DFT results

formula & symmetry & system & method & remark & result & expt. \\
\hline
Cs$_2$YAgF$_6$ & #225 & - & DFT-PBE & without LO-TO splitting & top zone-centre optical mode 464 cm⁻¹ & - \\
CsAg$_2$SbTe$_4$ & #121 & - & DFT (LDA) & doubtful & average DOS within approximately ±0.2 eV of the Fermi level 0.149 states/eV per atom & - \\
Cu$_8$SbAs$_3$ & #38 & under biaxial strain of +1% in the (010) plane & DFT-PBE & - & average DOS within approximately ±0.4 eV of the Fermi level 0.334 states/eV per atom; ΔE vs. the undeformed cell 1.354 meV per atom; average in-plane stress (tensile positive) 1.406 GPa & - \\
double perovskite barium magnesium tungstate & #225 & uniaxial strain ε = -1.5% along [001] & DFT-PBE & - & lowest Γ-point phonon frequency excluding acoustic modes (imaginary reported as negative) 110.4 cm⁻¹; average ε$_∞$ 4.514; static refractive index n(0) averaged over directions 2.125; optical anisotropy Δn (n$_e$ − n$_o$) -0.004 & - \\
MgCu$_2$O$_4$ & #141 & - & DFT-PBE & - & energy relative to the I41/a phase 22.03 meV per atom & - \\
CoCu$_2$ & #139 & [001]–[100] shear strain: +2.4% & MEAM (force field) & - & ΔE vs. the undeformed cell 1.667 meV per atom; τ 1.903 GPa & - \\
epsilon-Ti2N & P42/mnm & +1.5% uniaxial strain along [100] & DFT (LDA) & - & average volume per atom 12 Å³/atom & unstrained Ti2N (P42/mnm): volume 12.37 Å³/atom (diffraction) \\
CoCuGeSi & Pm & - & DFT-PBEsol & - & average DOS within approximately ±0.2 eV of the Fermi level 0.350 states/eV per atom & - \\
boron nitride & #42 & uniaxial [100] strain of +2.4%, laterally clamped & LDA (VWN) & doubtful: it includes the strain energy of another functional's geometry & ΔE vs. the undeformed cell 26.02 meV per atom & - \\
Pb$_2$Si$_3$C$_3$Sn$_2$ & #156 & - & rVV10 & - & average volume per atom 19 Å³/atom & - \\
CuInCr$_4$S$_8$ & #216 & - & DFT-PBE & - & maximum site-projected spin moment 2.705 μ_B & ordered moment 2.54 μB (A-site ordered spinel (breathing pyrochlore), for Cr, 2 K, powder neutron diffraction) \\
perovskite potassium tantalate & - & under biaxial strain of +1.6% in the (001) plane & rSCAN & - & calculated bandgap 2.2 eV & unstrained KTaO3 (Pm-3m): band gap 3.5 eV (powder, diffuse reflectance) \\
LiPO2 & R-3m & - & DFT-PBE & doubtful & CBM effective mass 0.46 m_0 & - \\
In$_4$Te$_2$SeS & #42 & at p = 2 GPa & DFT-PBEsol & - & average volume per atom 26 Å³/atom & - \\
KLiTe & #129 & - & GW (G0W0 from LDA) & - & calculated minimum direct band gap 3.651 eV & - \\
HfO2 & P42/nmc & -1.5% uniaxial strain along [001] & DFT (LDA) & - & ΔE vs. the undeformed cell 2.819 meV per atom; uniaxial stress σ (positive in tension) -5.770 GPa & - \\
Ta$_2$Al$_3$C$_4$ & #194 & at p = 5 GPa & DFT-r2SCAN & - & average DOS within approximately ±0.4 eV of the Fermi level 0.127 states/eV per atom & - \\
LiMoS$_2$ & #166 & - & DFT-r2SCAN & - & average volume per atom 15 Å³/atom & LiMoS2 (P-1): volume 15.02 Å³/atom (diffraction) \\
Li5TiNAs2 & P4/mmm & - & TPSS & - & average volume per atom 14 Å³/atom & - \\
CoPtAl$_2$ & #26 & - & DFT-PBEsol & - & ρ$_{calc}$ 9.490 g/cm³; mean distance to the closest neighbouring atom 2.437 angstrom; cell parameter a 4.034 angstrom; b-axis lattice constant 5.154 angstrom; unit-cell parameter c 5.184 angstrom; average Pt-site bond length (11 nearest neighbors) 2.638 angstrom & - \\
PdPtSi & #189 & - & DFT (LDA) & - & average DOS within approximately ±0.2 eV of the Fermi level 0.175 states/eV per atom & - \\
WTeSe & - & 2D form & DFT (LDA) & - & electron affinity 3.9 eV & - \\
Nb2CrSi6 & C222 & - & PET-OMat-S (machine-learned potential) & - & average volume per atom 14 Å³/atom & - \\
cristobalite-type BPO4 & I-4 & - & DFT-r2SCAN & - & CBM effective mass 0.56 m_0 & - \\